First-principles data

## 8H-ZnS, initialized in form 1 of P63mc
DFT-r2SCAN results
computed lowest direct band-gap energy E_dir: 2.532 eV
experimental value: band gap 3.83 eV (8H)

## tetragonal RbInTi2O6 in I-42m, at 4 GPa
AM05 results
computed lowest direct band-gap energy E_dir: 1.704 eV

## Li4GeS3O in Cmc21
HSE06@PBE results
computed lowest direct band-gap energy E_dir: 3.190 eV

## cubic K2SiF6 in Fm-3m
BLYP results
computed lowest direct band-gap energy E_dir: 7.282 eV
experimental value: optical gap 9.6 eV (powder, 7.3 K, exciton peak in synchrotron VUV luminescence excitation spectrum)

## zinc blende InN
PBE0 results
computed lowest direct band-gap energy E_dir: 1.006 eV
experimental value: band gap 0.61 eV (zincblende, direct)

## rhombohedral Na2TiMoO6 in R3, +1.5% isotropic strain within the (0001) plane
rev-vdW-DF2 results
computed lowest direct band-gap energy E_dir: 2.088 eV

## trigonal Ga2SeS in P3m1, +2% [1-100] uniaxial strain, lateral dimensions fixed
HSE06@PBE results
computed lowest direct band-gap energy E_dir: 1.665 eV

## hexagonal HgO in P63mc
B3LYP results
remark: doubtful: the k-mesh, or the interpolation on it, may be too coarse
computed lowest direct band-gap energy E_dir: 0.473 eV

## orthorhombic Al2PAs in Pmn21
GW (G₀W₀@PBEsol) results
computed lowest direct band-gap energy E_dir: 2.015 eV

## trigonal Hf2ZrO6 in P-3m1, at 10 GPa
DFT-r2SCAN results
computed lowest direct band-gap energy E_dir: 4.319 eV

## hexagonal ScTlS2 in P63/mmc
LAK results
computed lowest direct band-gap energy E_dir: 2.377 eV

## trigonal PbHgS2 in P3m1
PW91 results
computed lowest direct band-gap energy E_dir: 0.807 eV